First-principles data

With r2SCAN, we obtain for the (100) surface of rutile VO2 [P42/mnm] (11.3 Å film) a work function of 5.72 eV. Experiment gives VO2 (P21/c) a work function of 4.81 eV.
With r2SCAN, we obtain for the VWGe2Si2(110) surface [P4/mmm] (6.8 Å film) a work function of 4.26 eV.
Calculations on the ordered Ta0.5Nb0.5B(010) surface [Amm2] (4.9 Å film) with LDA yield a work function of 4.33 eV.
Calculations on the ordered Hf0.5Zr0.5N(11-20) surface [P-6m2] (4.8 Å film) with PBE yield a work function of 3.67 eV.
With PBE, we obtain for a Si atom occupying a Bi lattice site in a sheet of Bi2Te3 (12.5% Si) (remark: doubtful) a work function of 5.01 eV.
With LDA, we obtain for the L10 NiPt(110) surface (7.7 Å film) a work function of 5.33 eV.
With PBE, we obtain for the Li2TaSbN4(010) surface [C2/m] (4.6 Å film) a work function of 4.59 eV.
Calculations on the ScVSn2(100) surface [Pmn2_1] (6.4 Å film) with r2SCAN yield a work function of 3.76 eV.
With r2SCAN, we obtain for the (100) surface of CoPdGe2 [Pmn21] (8.5 Å film) a work function of 4.57 eV.
Calculations on the Ni2MnIn(110) surface [Fm-3m] (8.4 Å film) with PBEsol yield a work function of 4.59 eV.
Calculations on an ultrathin sheet of GeBiInTe4 [R3m] (2 layers) with rev-vdW-DF2 (remark: doubtful) yield a work function of 5.27 eV.
With LDA, we obtain for the ordered CoGe0.5Si0.5(100) surface [P2_1] (8.9 Å film) a work function of 4.82 eV.
With PBEsol, we obtain for a film with its surfaces parallel to the (001) planes of RuCoSi2 (about 9 Å thick, with Pd for the outermost Ru) a work function of 4.64 eV.
Calculations on the (10-10) surface of TiCrP [P-62m] (22.2 Å film) with PBE (remark: doubtful) yield a work function of 4.01 eV.
With LAK, we obtain for an Al atom occupying a Ge lattice site in a sheet of GeCrTe3 (1 in 6) a work function of 5.07 eV.
Calculations on the ordered PtGe0.5Si0.5(100) surface [Pmn2_1] (5.5 Å film) with optB88-vdW yield a work function of 4.99 eV.
Calculations on the Zr3WRu2Si3(010) surface [Amm2] (17.7 Å film) with r2SCAN yield a work function of 3.97 eV.
Calculations on the (001) surface of rock-salt LaP [Fm-3m] (15.1 Å film) with PBEsol yield a work function of 3.54 eV.
With SCAN, we obtain for the (010) surface of Co2Ag2Al3 [Cm] (5.7 Å film) a work function of 4.20 eV.
Calculations on the half-Heusler DyNiSb(110) surface (4.4 Å film) with PBEsol yield a work function of 3.19 eV.
Calculations on the NbSn2(010) surface [Fddd] (9.9 Å film) with PBE yield a work function of 3.91 eV.
With PBEsol, we obtain for the (001) surface of rock-salt NbC [Fm-3m] (11.1 Å film) a work function of 3.79 eV. Experiment gives NbC (Fm-3m) a work function of 4.1 eV.
With PBEsol, we obtain for a Sn atom occupying a Sb lattice site in a sheet of LiSbSe2 (under +1% of biaxial strain in its plane, 12.5% Sn) (remark: doubtful) a work function of 4.75 eV.
With PBEsol, we obtain for the (110) surface of Ti2CoAl3 [P4mm] (6.1 Å film) a work function of 4.19 eV.
Calculations on an ultrathin sheet of TaS2 with RPBE yield a work function of 5.83 eV.
With LDA, we obtain for the Co2Sb(100) surface [P4/nmm] (3.7 Å film) a work function of 4.52 eV.
Calculations on the (111) surface of L12 TiPt3 [Pm-3m] (9.0 Å film) with r2SCAN yield a work function of 5.32 eV. When it is measured, the work function is 5.02 eV (single crystal, (111) face, ultraviolet photoelectron spectroscopy).
With LDA, we obtain for an ultrathin sheet of SnGeH a work function of 4.51 eV.
With PBE, we obtain for the Hf5ZrN6(10-10) surface [P-62m] (4.7 Å film) a work function of 3.80 eV.
Calculations on the (100) surface of SrAl4 [I4/mmm] (8.8 Å film) with PBEsol yield a work function of 3.79 eV. In experiments on SrAl4 (body-centred tetragonal, I4/mmm), the work function is 3.05 eV (film, (001) face, UPS secondary electron cutoff).
With PBEsol, we obtain for the trirutile CoSb2O6(100) surface (9.3 Å film) a work function of 6.32 eV.
With AM05, we obtain for the (100) surface of Ti2CSi [P21/m] (9.3 Å film) a work function of 3.24 eV.